Simulation summary

crystal & space group & case & theory & remark & result & experiment \\
\hline
ordered Mg0.5Zn0.5O & No. 156 & 1/1 SL & PBEsol+D3(BJ) & - & volume 12 Å³/atom & - \\
MgPt2In & I4/mmm & -3% biaxial strain in the (001) plane & DFT-HSE06 & - & volume 16 Å³/atom & - \\
PtCs2H4 & No. 139 & - & v2-sregTM & - & mean electron effective mass 0.55 m_e & - \\
ordered MgSe0.25Te0.75 & No. 121 & -1.6% (001) biaxial strain & r²SCAN+D4 & - & calculated smallest direct gap 2.888 eV & - \\
AgW5 & No. 65 & - & TPSS & doubtful: it includes the strain energy of another functional's geometry & formation energy 0.5 eV/atom & - \\
MgGe5 & No. 189 & - & SevenNet-0 (machine-learned potential) & - & formation energy 0.2 eV/atom & - \\
MoWSnS6 & No. 8 & +2% [010] uniaxial strain & rVV10 & - & energy relative to the unstrained cell 3.849 meV/atom; uniaxial stress, positive in tension 2.943 GPa & - \\
Mg3CdSTe3 & No. 160 & - & DFT-PBEsol & - & formation energy -0.8 eV/atom & - \\
TaZrBa2O6 & No. 225 & using the Ba2TiTaO6 cell parameters & DFT-PBEsol & - & electron-phonon coupling constant λ 0.186; electrons' mean free path at 300 K 17.91 nm & - \\
SnRuTaLi & No. 216 & - & RPA@r²SCAN & - & formation energy -0.4 eV/atom & - \\
PdNi3 & No. 139 & using the Pt3Pd cell parameters & DFT-HSE06 & - & net magnetic moment 0.8 μB/atom & unstrained Ni0.75Pd0.25 (alloy, Fm-3m): saturation moment per atom 0.59 μB \\
Ag3Cd2BiO6 & C2/m & - & DFT-r2SCAN & - & formation energy -0.8 eV/atom & - \\
AlZnAgTe3 & No. 8 & - & DFT-HSE06 & - & density 5.332 g/cm³; mean distance to the nearest neighbour 2.644 Å; lattice constant a 14.61 Å; lattice constant b 4.358 Å; lattice constant c 6.329 Å; β of the conventional cell 115.7 ° & - \\
HfCuZn4 & P6/mmm & - & DFT-PBEsol & - & bulk modulus 120 GPa & - \\
Cu3AsSe4 & P-43m & at 0.5 GPa & DFT-r2SCAN & - & volume 21 Å³/atom & - \\
Cu4BaP2 & No. 65 & - & DFT-PBEsol & - & lowest optical phonon at the zone centre (negative if imaginary) 72.38 cm⁻¹ & - \\
hexagonal perovskite NiBaO3 & - & -1% [0001] uniaxial strain & DFT-PBEsol & - & volume 13 Å³/atom & unstrained NiBaO3 (P63/mmc): volume 13.20 Å³/atom (diffraction) \\
Ru2PbO6 & No. 162 & - & GAM & without LO-TO splitting & highest zone-center phonon frequency 584 cm-1 & - \\
Li2PdO3 & C2/m & - & SOGGA11 & - & mean electronic relative permittivity 6.334; long-wavelength refractive index (mean over directions) 2.517 & - \\
Mg4RhNi & I422 & - & r²SCAN+rVV10 & - & calculated band gap 0.0 eV & - \\
zinc blende GaN & - & - & DFT-PBEsol & - & energy relative to the wurtzite structure 5.96 meV/atom & - \\
In3Ga3SSe5 & Cm & - & r²SCAN+D3(BJ) & - & volume 27 Å³/atom & - \\
LuCsS2 & No. 194 & - & r²SCAN+D3(BJ)-ATM & - & lowest optical phonon at the zone centre (negative if imaginary) 36.30 cm⁻¹; mean electronic relative permittivity 4.756; long-wavelength refractive index (mean over directions) 2.181; birefringence (extraordinary less ordinary index) -0.116 & - \\
NiCo2Ta & No. 123 & - & DFT-r2SCAN & - & formation energy -0.2 eV/atom & - \\